Within HISS, tetragonal Zr2MnPt9 [P4/mmm, #123] is found to have a volume of 15.7 Å³/atom.
tetragonal V7Mo [P4/mmm, #123] was studied in PET-OMAD-S (machine-learned potential), where its second-order elastic constant C44 equals 2.22 GPa and its Poisson's ratio ν_H in the Hill approximation equals 0.465.
Within OFR2, cubic ScCo2 [Fd-3m, #227] (constrained to the UCo2 lattice) is found to have a magnetization M of 0.58 μB/atom.
Within HSE06, wurtzite zinc selenide [P63mc, #186] (-2.25% strain along the [1-100] axis, no transverse cell relaxation) is found to have a calculated energy gap of 2.39 eV. Measurements on unstrained ZnSe (wurtzite, P63mc) find a band gap of 2.8 eV (0 K, direct).
Within r²SCAN+SOC, orthorhombic Zr2TiGe6 [C222, #21] is found to have a volume of 17.4 Å³/atom.
Within HSE06, rhombohedral Nb6Au7 [R-3m, #166] is found to have a calculated energy gap of 0.00 eV.
Within mTASK, monoclinic ordered VPtS3Te0.5Se0.5 [Cm, #8] (constrained to the Nb2Pt2S6TeSe lattice) is found to have an electronic DOS in a window of about ±0.4 eV centered on the Fermi energy of 0.276 states/eV per atom, an electron spin polarization in an energy window around E_F of 43.62 % and a largest single-site spin moment (m_max) of 1.693 Bohr magnetons.
rhombohedral titanium diselenide (TiSe2) [R-3m, #166] was studied in r²SCAN+D3(BJ), where its lattice constant a equals 3.535 Å, its cell length c equals 19.88 Å, its volumetric mass density equals 4.767 g/cm3, its nearest-neighbor distance averaged over all atoms equals 2.546 Å, its d_min(Se–first shell) equals 2.546 Å and its d_max from Se to its first coordination shell equals 2.546 Å. As measured, TiSe2 (hexagonal, P-3m1) has a density of 5.26 g/cm³.
Within r²SCAN, rhombohedral LaScP2 [R-3m, #166] is found to have a calculated energy gap of 0.00 eV.
zinc blende aluminum nitride (strained +4.5% in shear between [110] and [001]) was studied in HSE06, where its calculated smallest direct gap equals 5.359 eV, its hole conductivity effective mass (directional harmonic mean) equals 0.680 m₀, its strain-induced change in total energy equals 12.87 meV/atom and its shear component of the stress tensor equals 8.816 GPa. Measurements on AlN (F-43m) find a smallest direct gap of 5.93 eV (film, spectroscopic ellipsometry).
Within vdW-DF, triclinic ordered Ca2Sn0.75Ge0.25P2 [P1, #1] is found to have a calculated energy gap of 0.64 eV.
rhombohedral BiVCl6 [R-3, #148] (uniaxially strained by +1% along [0001]) was studied in LDA, where its electronic DOS in a window of about ±0.2 eV centered on the Fermi energy equals 0.737 states/eV per atom, its electron spin polarization in an energy window around E_F equals 100 %, its largest single-site spin moment (m_max) equals 1.746 Bohr magnetons, its strain-induced change in total energy equals 0.336 meV/atom and its applied uniaxial stress (σ > 0 for tension) equals 0.458 GPa.
Within MACE-MPA-0+D3(BJ) (machine-learned potential), tetragonal Cs2HfBr5I [I4mm, #107] (+2% biaxial strain in (110), no Poisson relaxation) is found to have a strain-induced change in total energy of 2.594 meV/atom and an average in-plane stress (σ_xx + σ_yy)/2 (tensile > 0) of 0.502 GPa.
Within SevenNet-0+D3(BJ) (machine-learned potential), defect chalcopyrite HgIn2Te4 is found to have a formation enthalpy of -0.26 eV per atom.
Within rVV10, full-Heusler MnCo2Ge (+2% biaxial strain in (111), no Poisson relaxation) is found to have a calculated energy gap of 0.00 eV. When unstrained MnCo2Ge (L21 Heusler, Fm-3m) is measured, the band gap is 0 eV (metallic, no gap).
Within rVV10, hexagonal CHI3 [P63, #173] (pressure: 3 GPa) is found to have an electron effective mass m* of 0.57 m₀.
Within AM05, hexagonal PdPtGe [P63mc, #186] is found to have an electronic DOS in a window of about ±0.2 eV centered on the Fermi energy of 0.348 states/eV per atom.
FeCoPd5 [R3m] was studied in PET-OMat-S (machine-learned potential), where its formation enthalpy equals -0.02 eV per atom.
Within HSE06, BeO2 [Pa-3] is found to have a formation enthalpy of -1.44 eV per atom.
Within PBEsol, CaNiSn [P4/nmm] (+2% uniaxial strain along [001], other dimensions held) is found to have an electronic DOS in a window of about ±0.2 eV centered on the Fermi energy of 0.731 states/eV per atom, a strain-induced change in total energy of 2.258 meV/atom and an applied uniaxial stress (σ > 0 for tension) of 1.722 GPa.
Within PBEsol, monoclinic Ba3Mg3CdAu4 [Cm, #8] is found to have a formation enthalpy of -0.57 eV per atom.
rhombohedral ordered InAs0.2Sb0.8 [R3m, #160] was studied in r²SCAN, where its formation enthalpy equals -0.26 eV per atom.
Within HSE06, rhombohedral NaCdF3 [R3c, #161] (uniaxially strained by -2% along [11-20]) is found to have a calculated smallest direct gap of 5.528 eV, a median energy of optical excitations of 15.11 eV, a strain-induced change in total energy of 1.085 meV/atom and an applied uniaxial stress (σ > 0 for tension) of -1.064 GPa.
Within DD-RSH-CAM, trigonal CoTeBr [P3m1, #156] (constrained to the RhTeBr lattice) is found to have a calculated smallest direct gap of 2.351 eV.
Within HSE06, orthorhombic La4Ag5Au [Amm2, #38] is found to have a formation enthalpy of -0.36 eV per atom.
cubic CaAg [Pm-3m, #221] was studied in WC+SOC, where its electronic DOS in a window of about ±0.2 eV centered on the Fermi energy equals 0.768 states/eV per atom and its ⟨v_F⟩ equals 5.975 10⁵ m/s.
Within rev-vdW-DF2, monoclinic ordered Hf0.25Zr0.75S2 [C2/m, #12] (strained +1.8% in shear between [010] and [100]) is found to have a calculated smallest direct gap of 0.835 eV.
Within LDA, Ti2Co3Al [P4/mmm] (remark: doubtful: it includes the strain energy of another functional's geometry) is found to have a formation enthalpy of -0.51 eV per atom.
cubic ZrNi4Sb [F-43m, #216] (+2.4% biaxial strain in (001), no Poisson relaxation) was studied in HSE06, where its electronic DOS in a window of about ±0.2 eV centered on the Fermi energy equals 0.143 states/eV per atom, its electron spin polarization in an energy window around E_F equals -1.65 % and its largest single-site spin moment (m_max) equals 0.491 Bohr magnetons.
Within r²SCAN+rVV10, trigonal Nb2MoReSe8 [P3m1, #156] (ε_biax = -1% in the (0001) plane) is found to have a relative change in the (0001) interplanar spacing of 0.323 %.
Within PET-OMat-S (machine-learned potential), trigonal ordered Ta0.5Nb0.5Ru2 [P-3m1, #164] is found to have a second-order elastic constant C44 of 53.31 GPa, a Poisson's ratio ν_H in the Hill approximation of 0.363, a v_L (polycrystal) of 5.474 km s⁻¹, a S-wave velocity of the polycrystalline material of 2.542 km s⁻¹ and a Θ_D (elastic) of 341.1 K.
monoclinic ordered SnSe0.5Te0.5 [Cm, #8] was studied in LDA, where its formation enthalpy equals -0.32 eV per atom.